## ordered GaP0.5As0.5 (#156), neutral gallium antisite on the phosphorus site, 36 atoms per supercell
PBE results
calculated widest gap near the Fermi level: 0.742 eV
calculated gap between filled and empty levels: 0.000 eV
experimental value: undoped GaP0.5As0.5 (alloy, F-43m): band gap = 2.0 eV (300 K)

## ordered Mg0.5Cd0.25Zn0.25Te (#8), neutral vacancy on the tellurium sublattice (next to 3 Mg and 1 Zn), 32 atoms per supercell
PBE results
calculated widest gap near the Fermi level: 1.018 eV
calculated gap between filled and empty levels: 1.018 eV

## ordered In0.5Al0.5P0.5Sb0.5 (#25)
PBEsol results
calculated widest gap near the Fermi level: 0.261 eV
calculated gap between filled and empty levels: 0.261 eV

## ordered Zr0.25Ti0.75O2 (#6)
PBEsol results
calculated widest gap near the Fermi level: 2.918 eV
calculated gap between filled and empty levels: 2.918 eV